First-principles data

When NaKSeS [P63mc, #186] is calculated with r2SCAN+rVV10, the density is 2.58 g/cm³, the energy above competing phases is 41 meV/atom and the cohesive energy is 3.00 eV/atom.
When CaSO4 [Fmm2] is calculated with HSE06 hybrid DFT, the calculated least direct gap is 8.58 eV.
When AlInLa2O6 [R-3, #148] is calculated with r2SCAN meta-GGA, the formation energy is -3.16 eV per atom.
When ScPtSi [P-62m] (compare: structure) is calculated with DFT (PBE), the volume in PBE is 16.43 Å³ per atom and the formation energy in PBE is -1.147 eV per atom.
When InCoLi2O4 [C2/m, #12] is calculated with r2SCAN+U, the formation energy is -1.81 eV per atom.
When Ta3Os4IrB2 [P4/mbm] is calculated with DFT (PBE), the magnetic moment is 0.00 μB per atom.
We ran r2SCAN+U on ilmenite-type manganese metastannate and found that its density is 6.08 g/cm³ and its energy above competing phases is 2 meV/atom.
We ran derived from a Pourbaix diagram (r2SCAN+U, with tabulated energies of ions and oxides) on BaNi4O8 [R-3m] and found that its largest driving force per Ni atom to decompose in water at pH 0 from 1.23 to 1.8 V is 1.54 eV.
When Cu2LaBaO5 [P4/mmm, #123] is calculated with r2SCAN meta-GGA, the volume is 13.5 Å³ per atom.
When Na3Fe2O6 [C2] is calculated with r2SCAN meta-GGA (remark: the magnetic order is undecided), the largest atomic moment is 3.03 μB, the magnetisation is 0.09 T and the lead of parallel spins over the best other order is -81 meV per magnetic atom.
When AlCo2Lu [Fm-3m, #225] is calculated with r2SCAN meta-GGA, the volume is 14.5 Å³ per atom.
We ran HSE06 hybrid DFT on TlZn4As3 [P4/mmm, #123] and found that its calculated band gap is 0.24 eV.
We ran HSE06 hybrid DFT on MgLu2Se4 [Imma, #74] and found that its calculated least direct gap is 1.97 eV.
When CaMn2Sb2 [P4mm] is calculated with r2SCAN meta-GGA, the formation energy is -0.56 eV per atom.
When Tc4CeP2 [Cmmm, #65] is calculated with DFT (PBE), the formation energy is -0.73 eV per atom.
When VMn2NiO6 [P1, #1] is calculated with r2SCAN+U+rVV10, the formation energy is -1.97 eV per atom.
When Gd4Ag15ZnIn4 [R3m] is calculated with r2SCAN meta-GGA (remark: the magnetic order is undecided), the magnetic moment is 1.20 μB per atom.
We ran r2SCAN meta-GGA on NbPS [Immm, #71] and found that its density is 5.28 g/cm³, its energy above competing phases is 42 meV/atom, its cohesive energy is 5.22 eV/atom and its states at Fermi level is 0.46 per eV per atom. Measurements on NbPS (Immm) find a density of 5.29 g/cm³ (powder).
We ran r2SCAN meta-GGA on CoMg2Y3Si3 [Amm2, #38] and found that its magnetic moment is 0.00 μB per atom.
We ran r2SCAN meta-GGA on SnV4Te [I4mm, #107] and found that its density is 6.81 g/cm³, its energy above competing phases is 136 meV/atom, its cohesive energy is 4.21 eV/atom and its states at Fermi level is 0.43 per eV per atom.
When Hg3Te2Br2 [I213] is calculated with HSE06+D3, the volume is 30.6 Å³ per atom. Experimentally, it has a volume of 31.01 Å³/atom (diffraction).
When GaBe2Ti [Fm-3m, #225] is calculated with r2SCAN meta-GGA, the calculated band gap is 0.00 eV.
We ran r2SCAN meta-GGA on Cs2AlH6B [Cmcm, #63] (no spin) and found that its formation energy is -0.37 eV per atom.
We ran DFT (PBE) on O3-NaTiO2 [R-3m] and found that its density is 3.97 g/cm³, its energy above competing phases is 6 meV/atom, its cohesive energy is 5.59 eV/atom and its states at Fermi level is 0.45 per eV per atom.